r2SCAN+rVV10 run on half-Heusler MgNiSb finished: ρ = 6.26 g/cc, energy relative to competing phases = -49 meV/atom, cohesive energy per atom = 3.61 eV/atom, total DOS at the Fermi energy = 0.47 per eV per atom
r2SCAN+rVV10 run on Rb2AgTaS4 [Fddd] finished: average volume per atom = 29.0 Å3/atom; vs expt.: volume = 29.64 Å³/atom (diffraction)
r2SCAN+rVV10 run on KHg(NO3)Cl2 [P63/mmc] finished: average volume per atom = 19.0 Å3/atom
r2SCAN+rVV10 run on AgSn2Se3 [Immm] finished: average volume per atom = 24.0 Å3/atom
r²SCAN run on MgCoO3 [Cmcm] finished: magnetic moment per atom = 0.20 μB per atom
r2SCAN+rVV10 run on ScMo2O6 [P21/c] finished: K0 = 232 GPa
derived from HSE06, and from the study of doping limits (r2SCAN+rVV10, against HSE06's band edges) run on YCuTe2 [P3m1] finished: doping-limit window width = 0.38 eV
an optimally tuned hybrid with spin-orbit coupling run on NbVO5 [P4/nmm] finished: calculated band-gap energy = 3.43 eV
HSE run on AgCuZnSnTe4 [I-4] finished: magnetic moment per atom = 0.00 μB per atom
r2SCAN+rVV10 run on Cs2NiFe(CN)6 [Fm-3m] (remark: the magnetic order is undecided) finished: maximum local moment m_max = 1.68 μ_B, magnetization = 0.09 T, lowest energy among non-FM spin configurations, referenced to FM = 0.0 meV per magnetic atom
r²SCAN run on MgGaAl [Pnma] finished: formation energy of the most stable exchange antisite pair = 0.57 eV
r2SCAN+rVV10 run on Ga2CrTe4 [P-3m1] finished: exfoliation energy normalised by in-plane area = 18.3 meV/Å²